DFT (LDA) predicts that SnSi2C3 [P3m1] has an electronic DOS in a window of about ±0.2 eV centered on the Fermi energy of 0.298 states/eV per atom.
DFT (PBEsol) gives B$_2$NP [R3m] (+1.6% isotropic strain within the (11-20) plane) an a-axis length of 2.923 Å, a unit cell dimension c of 14.64 Å, a density of 3.097 g/cm3, a mean NN distance of 1.692 Å, a min. P–1NN distance of 1.856 Å and a longest P–neighbour distance in the first coordination sphere of 1.993 Å.
PET-OMAD-S (machine-learned potential) predicts that NbTaP$_2$ [Cm] (remark: without LO-TO splitting) has a highest-frequency Γ mode without LO–TO splitting of 414 cm^-1.
revPBE predicts that hexagonal AlYO$_3$ has an atomic volume of 12.2 Å3/atom. Measurements on it find a volume of 12.34 Å³/atom (diffraction).
DFT (PBE) gives FePb$_2$Se$_2$Te [P3m1] (remark: doubtful: it includes the strain energy of another functional's geometry) a heat of formation of -0.20 eV per atom.
DFT (PBEsol) predicts that Cd4SiS6 [Cc] has an atomic volume of 22.7 Å3/atom. In experiments on it, the volume is 22.78 Å³/atom (diffraction).
DFT (r2SCAN) gives Zn$_2$CrTe$_3$ [Imm2] an electronic DOS in a window of about ±0.2 eV centered on the Fermi energy of 0.401 states/eV per atom, a spin polarisation of the electronic states near the Fermi level of 100 % and a largest local spin magnetic moment μ$_{spin}$ of 3.784 μB.
HSE06@PBE gives W$_5$S$_6$Se$_4$ [Cm] (-0.8% isotropic strain within the (001) plane) a calculated band gap of 1.42 eV.
PET-OMat-S+D3(BJ) (machine-learned potential) predicts that SnVS$_4$ [P3m1] (+0.5% isotropic strain within the (0001) plane) has an atomic volume of 20.1 Å3/atom.
DFT (PBE) predicts that ZnHg$_4$S$_5$ [R3m] (-1.6% isotropic strain within the (10-10) plane) has a strain energy of 3.155 meV atom⁻¹ and a mean biaxial stress (tension positive) of -1.245 GPa.
PET-OMat-S (machine-learned potential) gives monoclinic YLiO$_2$ (+2.4% biaxial strain parallel to (001), zero out-of-plane strain) a strain energy of 10.80 meV atom⁻¹ and a mean biaxial stress (tension positive) of 5.258 GPa.
DFT (LDA) gives cubic antiperovskite Na$_3$OCl (+1% isotropic strain within the (111) plane) a CBM effective mass of 0.35 m_e.
PBEsol0 gives Sn$_4$S$_5$Se$_3$ [Cm] (ordering with Cm symmetry, 54% of pairs unlike) a calculated band gap of 2.13 eV. As measured, SnS1.25Se0.75 (alloy, P-3m1) has an optical gap of 1.71 eV (300 K, piezoreflectance).
DFT (PBEsol) gives Si$_2$Ge [P6$_3$/mmc] a heat of formation of 0.43 eV per atom.
PBE+D3(BJ) gives SnPbAs$_2$ [R3m] an atomic volume of 33.6 Å3/atom.
DFT (PBE) predicts that ZrTaC2 [Pmm2] (-1% biaxial strain in the (010) plane) has an a-axis length of 2.866 Å, a b of 3.168 Å, a unit cell dimension c of 5.461 Å, a density of 9.920 g/cm3, a mean NN distance of 2.269 Å and a min. Ta–1NN distance of 2.216 Å.